Computed values

Task: estimate the RPA@PBEsol result for CoMn3 (Pmmm) (remark: doubtful: it includes the strain energy of another functional's geometry).
Answer: formation energy from the elements 0.09 eV atom⁻¹

Task: estimate the r2SCAN+SOC result for Zn3Cu2Ca (P6/mmm).
Answer: formation energy from the elements -0.23 eV atom⁻¹

Task: estimate the DFT-HSE06 result for Zn2AlBa (Fm-3m) (remark: doubtful: it includes the strain energy of another functional's geometry).
Answer: formation energy from the elements -0.05 eV atom⁻¹

Task: estimate the rVV10 result for Ga3Au3S3Te2Se (P31m).
Answer: formation energy from the elements -0.27 eV atom⁻¹

Task: estimate the DFT-r2SCAN result for CdScCsF6 (P312).
Answer: formation energy from the elements -3.39 eV atom⁻¹

Task: estimate the MACE-MPA-0 (machine-learned potential) result for Mo3Nb6ZrHf2 (Cmmm).
Answer: formation energy from the elements -0.02 eV atom⁻¹

Q: What does DFT-r2SCAN give for GaTlAg2SSe3 (P1)?
A: The formation energy from the elements is -0.41 eV atom⁻¹.

Q: What does MACE-MPA-0+D3(BJ) (machine-learned potential) give for Ca2BaSeO6 (R-3)?
A: The formation energy from the elements is -2.30 eV atom⁻¹.

Q: What does DFT-r2SCAN give for AlGa2InN2Sb2 (Pm)?
A: The formation energy from the elements is -0.12 eV atom⁻¹.

Task: estimate the DFT-PBEsol result for W5NbTa2 (P-4m2).
Answer: formation energy from the elements -0.09 eV atom⁻¹

Q: What does DFT-HSE06 give for Ti2Ni (I4/mmm)?
A: The formation energy from the elements is -0.26 eV atom⁻¹.
Experimentally, Ti2Ni (Fd-3m) has a formation enthalpy of -83.68 kJ/mol (298 K).

Task: estimate the MS-B86bl result for Ir2Nd (Fd-3m).
Answer: formation energy from the elements -0.62 eV atom⁻¹
Experiment gives it a formation enthalpy of -203 kJ/mol, or -0.701 eV per atom (give or take 0.016, by direct synthesis calorimetry).

Q: What does rev-vdW-DF2 give for InYS2 (P63/mmc) (remark: doubtful: it includes the strain energy of another functional's geometry)?
A: The formation energy from the elements is -1.63 eV atom⁻¹.

Q: What does DFT-r2SCAN give for TiSi2C3 (P3m1)?
A: The formation energy from the elements is -0.27 eV atom⁻¹.

Task: estimate the PET-OMat-S+D3(BJ) (machine-learned potential) result for In2Sb2TeS3Se2 (Pm).
Answer: formation energy from the elements -0.28 eV atom⁻¹

Task: estimate the BEEF-vdW result for Rb3SbSe4 (I-43m).
Answer: formation energy from the elements -0.90 eV atom⁻¹

Q: What does PET-OMat-S (machine-learned potential) give for Au4CuIn (C2/m)?
A: The formation energy from the elements is -0.08 eV atom⁻¹.

Task: estimate the MACE-MPA-0 (machine-learned potential) result for YLa2Ga3 (P4/mmm).
Answer: formation energy from the elements -0.60 eV atom⁻¹

Task: estimate the SCAN+rVV10 result for ordered Mg0.8Zn0.2Te (I-4m2).
Answer: formation energy from the elements -0.85 eV atom⁻¹

Q: What does MS1 give for Sr2BaO3 (Immm)?
A: The formation energy from the elements is -2.60 eV atom⁻¹.

Task: estimate the DFT-PBEsol result for Zr4SeS3 (I4mm).
Answer: formation energy from the elements -1.53 eV atom⁻¹

Q: What does r2SCAN+D3(BJ) give for C3IN (P21/m)?
A: The formation energy from the elements is 0.71 eV atom⁻¹.

Task: estimate the DFT-PBEsol result for Au2PtCuLa2Ge4 (C222).
Answer: formation energy from the elements -0.69 eV atom⁻¹

Task: estimate the PET-OMat-S (machine-learned potential) result for Hg2Cd2SeSTe2 (Pm).
Answer: formation energy from the elements -0.33 eV atom⁻¹